Compound	Symmetry	Case	Theory	Result	experiment
Ca4CdO5	I4/m, No. 87	-	r2SCAN+rVV10	atomic volume 13.5 Å^3/atom	-
S impurity in Al46B2N48 strained by +1%	-	-	HSE (32% exact exchange)	formation energy relative to the unstrained binary compounds 70 meV per cation	-
PuNi2Si2	I4/mmm, No. 139	-	r2SCAN	maximum local magnetic moment 4.80 μ_B; net magnetization 0.00 T; absolute spin polarisation at the Fermi level 0.0 %; magnetic energy difference ΔE = E_other − EFM (lowest-energy other order) -49 meV per magnetic atom	-
MgTi2Rh	P4/nmm, No. 129	-	r2SCAN	enthalpy of formation -0.40 eV atom⁻¹	-
chalcopyrite copper gallium telluride	-	-	HSE06+D3	enthalpy of formation -0.34 eV atom⁻¹	formation enthalpy = -168.2 kJ/mol
Cd2SF2(01-12)	P-3m1, No. 164	-	r2SCAN+rVV10	surface formation energy 0.71 J/m²	-
BiCdO2Cl	P21/m, No. 11	-	r2SCAN+rVV10	enthalpy of formation -1.40 eV atom⁻¹	-
ZrSn3O8	P2, No. 3	-	an optimally tuned hybrid with spin-orbit coupling	calculated bandgap energy 4.86 eV	-
La3MgAlS7	P63	-	r2SCAN+U, scaled to measurement	r²SCAN+U emission energy Eem of Mn²⁺ 1.55 eV	-
γ-copper iodide(100)	-	-	r2SCAN+rVV10	electron affinity Eea calculated with a semilocal XC functional 3.48 eV; semilocal ionization energy 5.18 eV	CuI (F-43m): electron affinity = 3 eV, ionisation energy = 6 eV (photoemission threshold)
double perovskite barium magnesium tungstate	Fm-3m, No. 225	-	r2SCAN	atomic volume 13.3 Å^3/atom	volume = 13.35 Å³/atom (diffraction)
LaPtPb(11-21)	P-62m, No. 189	-	r2SCAN+rVV10	surface formation energy 1.05 J/m²	-
CaTi2O4Cl2	I4/mmm, No. 139	-	rev-vdW-DF2	atomic volume 16.9 Å^3/atom	-
CuAlSiSe4	I-4	(001) surface	HSE06, with the vacuum from r2SCAN+rVV10	ionization potential from the HSE06 hybrid functional 5.44 eV; depth of the HSE06 conduction band edge below the vacuum level at the most stable surface 3.14 eV	-
CsInSiO4	Imm2, No. 44	-	G0W0 from r2SCAN	bandgap calculated with G0W0 5.64 eV	-
Bi2SiO5	Cmc21	-	r2SCAN	enthalpy of formation -1.99 eV atom⁻¹	-